According to HSE06, a sheet of beta-GaSe in P63/mmc (2 layers) has a calculated band gap of 2.4 eV. Experiment gives GaSe (P63/mmc) an optical gap of 3.3 eV (nanostructure, 1 layer, cathodoluminescence). At the r2SCAN level, Cu substituting for Mn in cubic cesium manganese fluoride in Pm-3m (on 1 of 6 sublattice sites) shows a lattice constant a of 4.297 Å, a mean distance from the doped site to its 6 nearest neighbours of 2.159 Å and a change in volume per atom of -1.476 %. At the LDA level, the (001) surface of MgO in Fm-3m (8.3 Å film) shows a mean distance to the nearest neighbour of 2.074 Å, a distance between the film's outermost nuclei of 6.291 Å and a shortest distance between two atoms of 2.067 Å. According to Stillinger-Weber (force field), a freestanding sheet of Mo4Se3STe4 has a mean in-plane Young's modulus of the sheet of 84.99 N/m. At the PBE+D3(BJ) level, Ta2WS6 in Cm shows a mean spacing of the layers of 5.923 Å. According to PBE0@PBE, MgZn2S3 in Cc has a calculated band gap of 4.6 eV. According to PBEsol+D3(BJ), Ga5P2As3 in Imm2 (remark: doubtful: it includes the strain energy of another functional's geometry) has an energy of formation of -0.3 eV per atom. According to SevenNet-0 (machine-learned potential), the (010) surface of Li2GaAlO4 in C2/m (4.3 Å film) has a surface energy of 1.7 J/m². According to PBE, a (010)-oriented surface of IrPtSi2 in P21/m (5.3 Å thick layer) (remark: doubtful: it includes the strain energy of another functional's geometry) has a surface energy of 1.8 J/m². At the r²SCAN+D3(BJ) level, In8TeSSe6 in Cm shows a lattice constant a of 34.69 Å, a lattice constant b of 4.043 Å, a lattice constant c of 6.991 Å and a β of the conventional cell of 101.6 °. At the MACE-MPA-0 (machine-learned potential) level, a neutral Cl vacancy in Na3OCl in Pm-3m (40-atom cell, from the pure elements) shows a defect formation energy of 4.3 eV. At the PET-OMAD-S (machine-learned potential) level, Sc2ZnPb in P4/mmm shows an energy of formation of -0.4 eV per atom. According to PBEsol, a neutral In vacancy in chalcopyrite AgInS2 in I-42d (32-atom cell) has a calculated widest gap near the Fermi level of 0.443 eV and a calculated gap between filled and empty levels of 0.000 eV. In the lab, undoped AgInS2 (chalcopyrite, I-42d) shows a band gap of 1.9 eV (298 K, low-temperature form). According to PBE, PtPdGeSi in Pmn21 has a density of states within about 0.2 eV of the Fermi level of 0.255 states/eV per atom. At the PBEsol level, In substituting for Sc (site 1 of 3) in YSc5N6 in P2/m (on 1 of 10 sublattice sites) shows a substitution energy of 4.8 eV. According to HSE06, NaCl-type cesium iodide has a calculated band gap of 5.0 eV. When CsI (Pm-3m) is measured, the band gap is 6.37 eV. At the LDA level, a (110)-oriented surface of BeFeCoSi in F-43m (9.4 Å thick layer) (remark: doubtful) shows a work function of 5.2 eV. According to PBE, CoNi2Cu in P4mm has an energy of formation of 0.1 eV per atom. According to PET-OMAD-S (machine-learned potential), neutral Ta on the Nb site in TaNbCN in R3m (28-atom supercell, elemental reference states) has a defect formation energy of 0.0 eV. At the MACE-MPA-0 (machine-learned potential) level, VMnP in P4/nmm (remark: without LO-TO splitting) shows a top optical phonon of 360 cm⁻¹. At the PBE level, TiZrO4 in P4/nbm shows a volume of 11 Å³ per atom. According to PBE, a film with its surfaces parallel to the (001) planes of CoPtNi (t_film ≈ 13 Å, surface ∥ parent {0001}_hex) has a density of states within about 0.2 eV of the Fermi level of 1.258 states/eV per atom, a spin polarisation near the Fermi level of -67.75 % and a largest spin moment on one atom of 1.914 μB. According to vdW-DF-cx, Sn substituting for Si in orthorhombic platinum silicide (doped with 6.25% tin) has a density of states within about 0.4 eV of the Fermi level of 0.249 states/eV per atom. At the PBE level, a (100)-oriented surface of CoNiCu in Imm2 (6.1 Å thick layer) shows a density of states within about 0.2 eV of the Fermi level of 1.258 states/eV per atom, a spin polarisation near the Fermi level of -74.96 % and a largest spin moment on one atom of 1.869 μB. According to r2SCAN, As substituting for Si (next to 5 Ge and 5 W) in WGeSi in Cm (on 1 of 12 sublattice sites) has a substitution energy of 1.1 eV. At the r2SCAN level, a (11-20)-oriented surface of CuPt-ordered In2PAs (6.3 Å thick layer) shows an electron affinity of 4.4 eV. According to PBEsol, Cu2Ga2Se3S in I4/mmm has a density of states within about 0.4 eV of the Fermi level of 0.385 states/eV per atom. At the PBE+D3(BJ) level, a freestanding sheet of 2H-tantalum disulfide in P63/mmc (4L) shows a density of states within about 0.2 eV of the Fermi level of 0.745 states/eV per atom. At the HSEsol level, a (11-20)-oriented surface of hexagonal-diamond germanium in P63/mmc (6.0-Å-thick slab passivated with hydrogen) shows a calculated smallest direct gap of 2.997 eV. According to PBE, YSc2In2N5 in I4mm (remark: doubtful) has a mean electronic relative permittivity of 11.12 and a long-wavelength refractive index (mean over directions) of 3.335. At the PBEsol level, a (110)-oriented surface of L10 PtFe (5.7 Å thick layer) shows a mean distance to the nearest neighbour of 2.627 Å, a distance between the film's outermost nuclei of 3.752 Å and a shortest distance between two atoms of 2.615 Å. According to rVV10, a (010)-oriented surface of tin monosulfide in Pnma (6.0 Å thick layer) has a calculated band gap of 0.7 eV. As measured, bulk SnS (orthorhombic (GeS-type, Pnma)) has a band gap of 1.09 eV (single crystal, 300 K, optical absorption).